Computed values

Compound; Symmetry; System; experiment; Theory; Remark; Result
BeZnO2; P3m1; -; -; PBE0@PBE; -; computed Eg (direct) 4.704 eV
ReMo3O12; Pm; -; -; GGA-PBE; doubtful: it includes the strain energy of another functional's geometry; E_form -1.79 eV/atom
PtTe; #166; biaxially strained by -1.2% in the (10-10) plane; -; rev-vdW-DF2; -; "DOS near EF (about ±0.2 eV) 0.483 states/eV per atom; mean carrier speed at the Fermi energy 7.970 10⁵ m/s; strain energy per atom 1.972 meV/atom; mean in-plane stress (negative in compression) -1.112 GPa"
rutile TiO2; #136; +1.5% strain applied along the [110] axis; unstrained TiO2 (P42/mnm): volume 10.38 Å³/atom (diffraction); Buckingham (force field); -; volume 10.2 Å³/atom
wurtzite InSb; -; -; InSb (F-43m): volume 33.98 Å³/atom (diffraction); GGA-PBE; -; volume 36.4 Å³/atom
hexagonal NiAgO2; #194; -; NiAgO2 (2H delafossite, charge-ordered tripled cell, P6322): ordered moment 1.552 μB (for Ni, 4 K, neutron powder diffraction); PW91; -; "DOS near EF (about ±0.2 eV) 0.524 states/eV per atom; spin polarization ratio near the Fermi energy 75.13 %; highest spin magnetic moment among all atomic sites 0.734 μB"
Mo2W5; #139; biaxially strained by +1.2% in the (001) plane; -; GGA-PBE; -; (001) out-of-plane strain -0.841 %
GaYN2; #156; -; -; MACE-MPA-0 (machine-learned potential); without LO-TO splitting; highest optical phonon frequency at Γ 520 cm⁻¹
ZnBeMg2Te4; #160; -; -; GGA-PBE; -; hole conductivity effective mass (directional harmonic mean) 0.340 m₀
NbP; #225; -; -; PET-MAD-S 1.6 (machine-learned potential); -; volume 16.3 Å³/atom
ordered Sn0.625Si0.375; #215; cell parameters taken from Sn5Ge3; -; GGA-PBEsol; -; "polycrystalline P-wave velocity 4.242 km s⁻¹; S-wave velocity of the polycrystalline material 2.542 km s⁻¹; Debye temperature derived from elastic moduli 269.0 K"
NbBiLi2O6; #148; -; -; r2SCAN meta-GGA; -; "hole conductivity effective mass (directional harmonic mean) 2.164 m₀; isotropic shear modulus μ (Hill approximation) 84.51 GPa; isotropic Young's modulus in the Voigt–Reuss–Hill (VRH) scheme 210.0 GPa; second-order elastic constant C11 243.4 GPa; second-order elastic constant C12 57.51 GPa"